First-principles data

In2GaAlO6 [R3] was studied in DFT (LDA) (remark: doubtful: it includes the strain energy of another functional's geometry), where its formation enthalpy equals -2.32 eV atom⁻¹.
CaF2-type NiSi$_{2}$ (+3% biaxial strain in the (111) plane, other dimensions held) was studied in vdW-DF-C09, where its DOS(E$_{F}$) equals 0.317 states/eV per atom, its mean Fermi velocity ⟨v$_{F}$⟩ equals 6.950 10⁵ m/s, its strain-induced change in total energy equals 23.44 meV per atom and its mean in-plane stress (negative in compression) equals 8.740 GPa.
Within DFT (LDA), hexagonal Sc$_{6}$NiTe$_{2}$ (scandium nickel telluride) [#189] is found to have a D(E) averaged from about 0.2 eV below to about 0.2 eV above E$_{F}$ of 1.286 states/eV per atom.
Experiment gives unstrained YPO4 (I41/amd) an optical gap of 8.55 eV (powder, 7 K, exciton peak in VUV luminescence excitation spectrum). Within DFT-PBEsol, YPO4 [I41/amd] (on the lattice of YAsO4) is found to have a calculated direct band gap of 5.242 eV.
monoclinic InGa$_{3}$N$_{4}$ (indium gallium nitride) [#8] (-1% biaxial strain in the (100) plane) was studied in DFT-PBE, where its maximum first-shell bond length around gallium equals 2.033 Å and its ε$_{⊥}$ (normal to the (100) plane) equals 0.521 %.
monoclinic ZnCdIn$_{4}$Se$_{8}$ (zinc cadmium indium selenide) [#5] (-1% uniaxial strain along [001]) was studied in HSE06@PBE, where its calculated energy gap equals 1.71 eV.
Si2CN4 [Aea2] (-1% biaxial strain in the (001) plane) was studied in DFT-PBEsol (remark: doubtful), where its hole effective mass m$_{h}$* harmonically averaged over directions equals 1.964 m0.
Within LAK, tetragonal Sc$_{2}$O$_{2}$Te [#139] is found to have a formation enthalpy of -2.95 eV atom⁻¹.